Simulation summary

- MgZnO2 (R-3m), under biaxial strain of -2.4% in the (0001) plane: PBE calculated direct gap Eg,dir 3.135 eV; vs experiment: MgZnO2 (alloy, P63mc): band gap = 4.5 eV (film)
- Al3SbAs2O12 (C2): PBE0@PBE calculated VBM–CBM gap 5.78 eV
- HfMoNi (Imma), under biaxial strain of -0.5% in the (001) plane: PBEsol electronic density of states near the Fermi level (within about 0.2 eV) 1.064 states/eV per atom, strain energy per atom 0.610 meV atom⁻¹, mean in-plane stress σ∥ (positive = tensile) -1.443 GPa
- GeBi4Te7 (P-3m1), under biaxial strain of +1.5% in the (0001) plane: GFN1-xTB (tight binding) mean atomic volume 29.1 Å^3/atom
- Sc2Ni2N3Cl3 (P-6m2): r2SCAN net magnetization 0.32 μ_B/atom
- rock-salt AgCl (Fm-3m): revPBE+D3(BJ) average electron effective mass 0.28 m_0; vs experiment: electron mass = 0.43 m_e
- SnReS4 (P2/m), using the SnReSe4 cell parameters: LDA net magnetization 0.10 μ_B/atom
- Lu2Se3 (R-3c), using the Lu2S3 cell parameters: HSE06@PBE calculated VBM–CBM gap 2.46 eV